Simulation summary

LaAlOSe₂ (space group P4/nmm, No. 129) / WC (remark: doubtful: it includes the strain energy of another functional's geometry) / ΔEf -2.04 eV per atom
Pb₈SSe₇ (space group P6̄m2, No. 187) / HSE06 / ρ 6.549 g/cm³ / average distance from each atom to its closest neighbor 2.981 Å / unit-cell parameter a 5.163 Å / lattice constant c 24.63 Å / average distance from the Pb site to its 4 nearest neighbors 3.000 Å
BaPbTa2S6 (space group P4/mmm) / HSE06 (remark: doubtful) / density of states N(E) averaged over approximately EF ± 0.2 eV 0.215 states/eV per atom
As₂S₃ (space group P2₁/m, No. 11), same cell size and shape as Sb₂S₃ / r²SCANh / calculated smallest valence-to-conduction band gap at the same k-point 1.094 eV / median ħω of optical transitions 2.468 eV [observed: unstrained As2S3 (phase not stated): smallest direct gap = 2.9 eV (single crystal, optical absorption and reflectivity)]
NaCd₄Bi₃ (space group P4/mmm, No. 123) / r2SCAN / volume per atom 31.4 A^3/atom
ZrSeTe (space group I212121) / PBEsol / median ħω of optical transitions 3.204 eV
Tl2PbGe2Te4 (space group C2/m) / SevenNet-0 (machine-learned potential) / compression modulus 15 GPa
HfVS₄ (space group C2/m, No. 12) / r²SCAN+D3(BJ) / ΔEf -1.43 eV per atom
hexagonal La2O2S (space group P-3m1) / r²SCAN+D4 / ΔEf -3.58 eV per atom [observed: formation enthalpy = -1724 kJ/mol (powder, average of compiled experimental values)]
La4AsTe7 (space group P-4m2) / SG4 / ΔEf -1.39 eV per atom
La3POS2 (space group C2/m) / HSE06 / calculated smallest valence-to-conduction band gap at the same k-point 1.641 eV
CsHg₂P (space group I4₁/amd, No. 141) / PBEsol / ΔEf 0.09 eV per atom
NaFeSb₂O₆ (space group R3, No. 146) / PET-OMat-S (machine-learned potential) (remark: not the ground state) / Voigt–Reuss–Hill shear modulus 35.17 GPa / modulus of elasticity (Hill average) 82.91 GPa / elastic constant C11 161.1 GPa / elastic constant C12 61.45 GPa / elastic constant C13 13.42 GPa / elastic constant C33 29.60 GPa
Sr₂NH (space group Fd3̄m, No. 227) / r²SCAN+D3(BJ) / calculated band gap Eg 1.95 eV
DyPdCu₃Au (space group R3m, No. 160) / PBEsol / spin polarisation near the Fermi level -67.91 % / maximum spin magnetic moment on a single atom 4.671 Bohr magnetons
C5FeO5 (space group C2/c), at 1.5 GPa / rVV10 (remark: doubtful) / hole conductivity effective mass (directional harmonic mean) 5.262 mₑ
TiCoCuZn (space group F-43m) / MS2 / density of states N(E) averaged over approximately EF ± 0.2 eV 0.499 states/eV per atom / average band velocity magnitude at EF 3.501 10⁵ m/s / spin polarisation near the Fermi level 18.07 % / maximum spin magnetic moment on a single atom 1.358 Bohr magnetons
BaSnS3 (space group Pm-3m), at 12 GPa / vdW-DF-cx / compression modulus 110 GPa
Ta₆InBi (space group Pm3̄, No. 200) / HSE06 / density of states N(E) averaged over approximately EF ± 0.2 eV 0.658 states/eV per atom
Hf₃ZrS₈ (space group R3̄m, No. 166), under uniaxial strain of +1.2% in the [11̄00] direction / GLLB-SC / calculated band gap Eg 2.11 eV
Mg₄S₂SeTe (space group P4̄m2, No. 115) / PBEsol+D3(BJ) (remark: doubtful: it includes the strain energy of another functional's geometry) / ΔEf -1.20 eV per atom
Mg₂Y₃ (space group P4/mmm, No. 123), at a pressure of 1.5 GPa / r2SCAN / reflectance (589 nm) 53.60 % / refractive index n (λ = 589 nm) 2.832 / 589 nm extinction coefficient 3.119 / 193 nm extinction coefficient 1.783
C₁₁H₇N (space group P2₁, No. 4), at a pressure of 3 GPa / r²SCAN+D3(BJ)-ATM / calculated band gap Eg 2.49 eV
Ga3AsTe3 (space group R3m), at 3 GPa / PBEsol / volumetric change -9.520 %